Calculated properties

beta-beryllium diiodide; RPBE (remark: it relaxed far from the starting structure); cell volume per atom: 44 Å³ per atom; vs expt.: volume = 33.01 Å³/atom (diffraction)
AlB2-type chromium diboride; r2SCAN+D3; vL: 9.83 km/s; transverse elastic wave velocity: 6.25 km/s; T_Debye: 1025 K; vs expt.: Debye temperature = 690 K (calorimetric, low temperature, acoustic modes only convention, low-temperature heat capacity)